First-principles data

formula; symmetry; system; functional; remark; result; observed
CaRhN; P42/mmc; -; DFT (LDA); -; density of electronic states g(E) within roughly 0.2 eV on either side of the Fermi level 0.465 states/eV per atom; -
PtCuAl2; Cmme; -; hybrid DFT (HSE06); -; calculated energy band gap 0.0 eV; -
MoCr4Zn; F-43m; -; optPBE-vdW; -; average volume per atom 13 Å^3/atom; -
hexagonal SrHSeBr; P63mc; -; N12; -; bulk modulus B 17 GPa; -
tetragonal Ta-Ru-Mg compound Ta8Ru3Mg; P4/mmm; -; DFT-PBEsol; without LO-TO splitting; maximum zone-center phonon frequency (no LO-TO splitting) 293 cm-1; -
rhombohedral magnesium mercury zinc sulfide (Mg2Hg3Zn2S7); R3m; -; SevenNet-0 (machine-learned potential); -; min. optical phonon freq. at Γ (imag. as negative) 19.40 cm-1; -
Ru4ZnGa5; P4/mmm; -; r2SCAN+SOC; -; calculated energy band gap 0.0 eV; -
tetragonal Mn-Co-Pd-Pt compound MnCoPd2Pt8; I4mm; -; MACE-MPA-0 (machine-learned potential); -; min. optical phonon freq. at Γ (imag. as negative) 53.83 cm-1; -
tetragonal Ta-Cr-Mo compound Ta2CrMo; P4/mmm; -; MACE-MPA-0 (machine-learned potential); -; min. optical phonon freq. at Γ (imag. as negative) 126.3 cm-1; -
triclinic Pt2S2SeTe; P1; P1 ordering, 58% unlike pairs; mTASK; -; density of electronic states g(E) within roughly 0.4 eV on either side of the Fermi level 0.163 states/eV per atom; -
L10-ordered PtFe; -; under biaxial strain of +1.6% in the (001) plane; DFT-PBEsol; not the ground state; εzz (z normal to the (001) plane) -1.634 %; -
B2 TiAu; Pm-3m; -; CHGNet 0.3.0 (machine-learned potential); -; average volume per atom 17 Å^3/atom; volume = 17.23 Å³/atom (diffraction)
tetragonal Ta-Ni-Pt compound Ta8Ni3Pt; I4/m; -; r2SCAN-L; doubtful: it includes the strain energy of another functional's geometry; formation energy per atom -0.3 eV/atom; -
orthorhombic manganese cobalt boride (MnCoB2); Pmc21; pressurized to 6 GPa; DFT (LDA); -; magnetic moment per atom 0.2 μ_B/atom; Co0.5Mn0.5B (alloy, Pnma) at ambient pressure: saturation moment per atom = 0.4245 μB (VSM)
rhombohedral lanthanum lutetium aluminum oxide (LaLuAl2O6); R32; -; DFT (r2SCAN); -; "a-axis length 5.303 Å; c 12.86 Å; crystal density 7.378 g cm⁻³; mean nearest-neighbour distance 1.980 Å"; -
tetragonal barium scandium hafnium oxide (BaSc2HfO6); P4/mmm; -; DFT (r2SCAN); -; formation energy per atom -3.2 eV/atom; -
FeInSi2; Cmcm; -; DFT (r2SCAN); -; formation energy per atom 0.1 eV/atom; -
Cs2TaBr6; Fm-3m; -; PET-MAD-S 1.6 (machine-learned potential); -; min. optical phonon freq. at Γ (imag. as negative) 36.64 cm-1; -
graphite (carbon); P63/mmc; -0.75% axial strain in the [1-100] direction; mTASK; -; "R(589 nm) 25.60 %; index of refraction at 589 nm 2.383; optical extinction coefficient at a wavelength of 589 nm 1.170; index of refraction at 193 nm 0.800; optical extinction coefficient at a wavelength of 193 nm 1.046"; unstrained C (graphite, P63/mmc): refractive index = 2.5 (at 589 nm)
V4Cr; R-3m; -; DFT (r2SCAN); -; average volume per atom 13 Å^3/atom; -
tetragonal Cu-Ag compound Cu2Ag; I4/mmm; -; EAM (force field); -; "G_VRH 25.15 GPa; E_VRH 70.47 GPa; elastic constant C11 143.7 GPa; elastic constant C12 94.58 GPa; elastic constant C13 116.4 GPa; elastic constant C33 123.5 GPa"; -
tetragonal Sc-Fe-In compound Sc2FeIn; P4/mmm; -; DFT (r2SCAN); -; "density of electronic states g(E) within roughly 0.2 eV on either side of the Fermi level 0.339 states/eV per atom; mean Fermi speed 4.885 10⁵ m/s"; -
orthorhombic La-Sc-Sn compound La2ScSn2; Immm; -; DFT (r2SCAN); -; formation energy per atom -0.8 eV/atom; -
triclinic C10H6Cl2N2S2; P-1; pressurized to 2 GPa; HSE06+D3; -; "calculated smallest valence-to-conduction band gap at the same k-point 3.301 eV; mh* (harmonic average over directions) 4.259 m_e"; -